[r2SCAN meta-GGA] Al2Zn2CaGe2 in P-6m2: theoretical bandgap energy = 0.0 eV
[HSE06 hybrid DFT] Na2BaW2O8 in R-3: theoretical bandgap energy = 6.7 eV
[HSE06 hybrid DFT] LaBiTeO6 in P212121: theoretical bandgap energy = 4.6 eV
[HSE06 hybrid DFT] Zn2SiAs2Se in I-4m2: theoretical bandgap energy = 1.2 eV
[r2SCAN meta-GGA] Zn2AgTlAs2S6 in I222: theoretical bandgap energy = 1.8 eV
[HSE06 hybrid DFT] Pb3Ba2O8 in C2/m: theoretical bandgap energy = 2.5 eV
[TASK] Nb7LaO19 in P321: theoretical bandgap energy = 3.0 eV
[r2SCAN+rVV10] Mo2NbAg2Te6 in C2/m: theoretical bandgap energy = 0.0 eV
[r2SCAN meta-GGA] W3Ti5C8 in R-3m: theoretical bandgap energy = 0.0 eV
[HSE06+D3] CdCa2Sb2 in Pnma: theoretical bandgap energy = 0.6 eV
[r2SCAN meta-GGA] Nb2Fe4ZnSn in R-3m: theoretical bandgap energy = 0.0 eV
[HSE06 hybrid DFT] CdMg2Ag2Se4 in R-3m: theoretical bandgap energy = 1.4 eV
[HSE06 with spin-orbit coupling] wurtzite gallium antimonide: theoretical bandgap energy = 0.5 eV; vs experiment: GaSb (P63mc): band gap 0.84 eV (nanostructure, monochromated valence EELS onset)
[DD-RSH-CAM with spin-orbit coupling] Al2BeGeN4 in I-4: theoretical bandgap energy = 5.3 eV
[HSE06 hybrid DFT] GaMoGe2 in P42/mnm: theoretical bandgap energy = 0.0 eV
[HSE06 hybrid DFT] tellurium dioxide in I41/amd: theoretical bandgap energy = 1.2 eV; vs experiment: TeO2 (amorphous): optical gap 3.37 eV
[r2SCANh] MoBO4 in I41/amd: theoretical bandgap energy = 1.8 eV
[DD-r2SCANH with spin-orbit coupling] TaBi3O7 in C2221: theoretical bandgap energy = 3.4 eV
[HSE06 hybrid DFT] MoB2S4 in R3m: theoretical bandgap energy = 1.9 eV
[HSE06 hybrid DFT] K5InSe4 in P21/m: theoretical bandgap energy = 2.5 eV
[HSE06 hybrid DFT] ZrHfCl8 in P2: theoretical bandgap energy = 4.8 eV
[HSE06 hybrid DFT] Mg2AlSbN4 in I-4: theoretical bandgap energy = 3.3 eV
[HSE06 hybrid DFT] barium perrhenate in P-3: theoretical bandgap energy = 5.9 eV
[r2SCAN+rVV10] Cs6Ba2Pd in P-3m1: theoretical bandgap energy = 0.0 eV
[r2SCAN meta-GGA] W4TaSi9P in I4mm: theoretical bandgap energy = 0.0 eV
[HSE06 hybrid DFT] MnSrSbO6 in P312: theoretical bandgap energy = 1.0 eV
[HSE06 hybrid DFT] Ti4O5N2 in P-1: theoretical bandgap energy = 2.8 eV
[HSE06 hybrid DFT] aluminum chloride in Fddd: theoretical bandgap energy = 6.5 eV
[HSE06 hybrid DFT] AlCdSiAs3 in Cm: theoretical bandgap energy = 0.7 eV
[HSEsol] platinum(II) iodide in Cmce: theoretical bandgap energy = 0.5 eV
[r2SCAN meta-GGA] Ni5Si3 in Amm2: theoretical bandgap energy = 0.0 eV
[G0W0 with spin-orbit coupling] calcium pyrotantalate in Imma: theoretical bandgap energy = 5.3 eV